First-principles data

DFT (LDA) run on ZrNb₃Si₄ in Pmm2 finished: mean atomic volume = 15.7 A^3/atom
revPBE run on ordered W₀.₂₅Mo₀.₇₅O₂ in Cmmm finished: mean atomic volume = 11.4 A^3/atom
PET-MAD-S 1.6 (machine-learned potential) run on La₂ScAlO₆ in I4/m, +1.5% biaxial strain in the (100) plane finished: mean atomic volume = 12.2 A^3/atom
DFT (r2SCAN) run on SnSi₂CGe₂ in Cm finished: mean atomic volume = 18.9 A^3/atom
MACE-MPA-0 (machine-learned potential) run on TlSr₂AsCl₂ in P-6m2 finished: mean atomic volume = 32.5 A^3/atom
PET-OMAD-S (machine-learned potential) run on Mo₇RuN₈ in P-3m1, -1.5% biaxial strain in the (0001) plane finished: mean atomic volume = 9.6 A^3/atom
CHGNet 0.3.0 (machine-learned potential) run on CrFePtPd in Pmm2 finished: mean atomic volume = 13.7 A^3/atom
Stillinger-Weber (force field) run on CdZnSeTe in P3m1 finished: mean atomic volume = 27.8 A^3/atom
MACE-MPA-0 (machine-learned potential) run on CoPt2NiSi4 in Pm, -1% uniaxial strain along [001] finished: mean atomic volume = 13.5 A^3/atom
PET-MAD-S 1.6 (machine-learned potential) run on Sr2NCl in R-3m, -4.5% biaxial strain in the (0001) plane finished: mean atomic volume = 21.7 A^3/atom [measured: unstrained Sr2NCl (R-3m): volume = 22.81 Å³/atom (diffraction)]
EAM (force field) run on Ag₂CuAl in P4/mmm, at 4 GPa finished: mean atomic volume = 15.3 A^3/atom
PET-OMat-S (machine-learned potential) run on ordered Ga₀.₅Al₀.₅N in P3m1, +1% biaxial strain in the (0001) plane finished: mean atomic volume = 11.4 A^3/atom
SevenNet-0 (machine-learned potential) run on WPtGe in P-62m finished: mean atomic volume = 15.7 A^3/atom
DFT (PBE) run on rubidium silver bismuth chloride in P4/mmm, at 2 GPa finished: mean atomic volume = 30.8 A^3/atom
PET-OMAD-S+D3(BJ) (machine-learned potential) run on In₂Al₂S₅O in C2 finished: mean atomic volume = 17.3 A^3/atom
DFT (r2SCAN) run on cubic calcium zirconate finished: mean atomic volume = 13.9 A^3/atom [measured: volume = 12.99 Å³/atom (diffraction)]
DFT (LDA) run on BaBrI in P3m1 finished: mean atomic volume = 42.2 A^3/atom
DFT (r2SCAN) run on ilmenite sodium antimonate finished: mean atomic volume = 12.9 A^3/atom [measured: volume = 12.92 Å³/atom (diffraction)]
rSCAN run on Sc₂InGaO₆ in P-6m2 finished: mean atomic volume = 12.0 A^3/atom
DFT (PBEsol) run on ZnAl4 in Ccce finished: mean atomic volume = 17.4 A^3/atom
PET-OMAD-S (machine-learned potential) run on Al₂AsN in F-43m finished: mean atomic volume = 16.3 A^3/atom
PET-OMat-S (machine-learned potential) run on CaHfCo5Ni5 in Cmm2, -3.6% uniaxial strain along [010] finished: mean atomic volume = 13.0 A^3/atom
DFT (PBE) run on orthorhombic bismuth niobate finished: mean atomic volume = 14.4 A^3/atom [measured: volume = 13.83 Å³/atom (diffraction)]
DFT (r2SCAN) run on In₂GaAlSb₄ in Cm finished: mean atomic volume = 32.1 A^3/atom